Computed values

| Formula | Space group | System | experimental value | Functional | Remark | Result |
|---|---|---|---|---|---|---|
| calcium bromide chloride (CaBrCl) | P-421m, No. 113 | 2 + 2 superlattice | - | GGA-PBEsol | - | crystallographic density Dx 2.841 g/cm^3; mean nearest-neighbour distance 2.752 Å; lattice parameter along the a axis 6.541 Å; lattice parameter c 8.493 Å; average distance from Br to its 3 nearest neighbors 2.852 Å; average distance from Cl to its 3 nearest neighbors 2.749 Å |
| CaIrPtGe2 | P4/nmm | - | - | GGA-PBEsol | - | electronic density of states near the Fermi level (within about 0.4 eV) 0.377 states/eV per atom; ω_max(Γ) of the simulation cell 269.3 1/cm |
| 1T-NbS2 | P-3m1 | - | - | LDA | - | electronic density of states near the Fermi level (within about 0.4 eV) 0.531 states/eV per atom |
| Ba2CuAgSb2 | P-6m2, No. 187 | 1 + 1 superlattice | - | PET-OMat-S (machine-learned potential) | - | B0 41 GPa |
| Ti4GeB2P | P-6m2, No. 187 | - | - | PET-OMat-S (machine-learned potential) | - | polycrystalline shear modulus in the Voigt-Reuss-Hill approximation 81.99 GPa; modulus of elasticity (Hill average) 205.2 GPa; elastic stiffness c11 218.4 GPa; elastic stiffness c12 86.24 GPa; elastic stiffness c13 96.53 GPa; elastic stiffness c33 245.1 GPa |
| Ti4Fe2IrRh | P4/mmm | 1 + 1 superlattice | - | PBEsol+SOC | - | calculated electronic band gap 0.0 eV |
| YScC3N6 | Cm, No. 8 | 1 + 1 superlattice | - | r²SCAN | - | E_onset (α = 10 μm⁻¹) 3.454 eV; R(589 nm) 17.13 %; n(589 nm) 2.413; imaginary refractive index (589 nm) 0.000; n(193 nm) 1.971; imaginary refractive index (193 nm) 1.005 |
| HfNi4Hg | F-43m, No. 216 | - | - | LDA | doubtful: it includes the strain energy of another functional's geometry | ΔHf -0.4 eV per atom |
| LiNbRuPb | F-43m | - | - | rSCAN | doubtful: it includes the strain energy of another functional's geometry | ΔHf -0.2 eV per atom |
| Ba2Sr2Pt2AuZn | P3m1 | 4 + 4 superlattice | - | BLYP | doubtful: it includes the strain energy of another functional's geometry | ΔHf -0.7 eV per atom |
| TiGeO4 | I41/amd, No. 141 | - | - | r²SCAN | - | ΔHf -2.4 eV per atom |
| HfInN2 | P4/nmm, No. 129 | 4 + 4 superlattice | - | TASK | - | calculated electronic band gap 0.0 eV |
| chalcopyrite silver thioaluminate | - | - | volume = 20.80 Å³/atom (diffraction) | GGA-PBEsol | doubtful: two programs disagree under PBEsol | volume per atom 21 Å³/atom |
| Sc6SiGeS4 | Pmmm, No. 47 | 1 + 1 superlattice | - | revTPSS | doubtful: it includes the strain energy of another functional's geometry | ΔHf -1.6 eV per atom |
| TaNbNi3 | P4mm | 1 + 1 superlattice | - | MACE-MPA-0 (machine-learned potential) | - | volume per atom 14 Å³/atom |
| TiZnMg2 | P4/mmm, No. 123 | - | - | HSE06 | - | calculated electronic band gap 0.0 eV |